Simulation summary

| Compound | Symmetry | Theory | Result | experimental value |
|---|---|---|---|---|
| SnSe | Ama2, #40 | r2SCAN meta-GGA | density-of-states mass of the electrons 0.36 mₑ; electron mass in the lightest direction 0.09 mₑ; electron mass in the heaviest direction 0.91 mₑ; electrons' distance to the next band at their edge 2.72 eV; density-of-states mass of the holes 0.63 mₑ; hole mass in the lightest direction 0.18 mₑ | SnSe (Pnma): hole mass = 0.35 m_e (photoemission) |
| cubic NbAgO$_3$ | - | r2SCAN meta-GGA | density-of-states mass of the electrons 1.80 mₑ; electron mass in the lightest direction 0.44 mₑ; electron mass in the heaviest direction 0.44 mₑ; electrons' distance to the next band at their edge 2.59 eV; density-of-states mass of the holes 4.00 mₑ; hole mass in the lightest direction 1.85 mₑ | - |
| ZnAc$_2$O$_4$ | I4/mmm, #139 | r2SCAN meta-GGA | density-of-states mass of the electrons 0.51 mₑ; electron mass in the lightest direction 0.44 mₑ; electron mass in the heaviest direction 0.72 mₑ; electrons' distance to the next band at their edge 1.51 eV; density-of-states mass of the holes 2.10 mₑ; hole mass in the lightest direction 0.48 mₑ | - |
| CuI | R-3m | r2SCAN+D4 | density-of-states mass of the electrons 0.26 mₑ; electrons' least distance to the next band, among the states near their edge 0.42 eV; electron mass in the lightest direction 0.26 mₑ; electron mass in the heaviest direction 0.30 mₑ; electrons' distance to the next band at their edge 0.49 eV; density-of-states mass of the holes 1.99 mₑ | CuI (γ, zincblende, F-43m): electron mass = 0.3 m_e |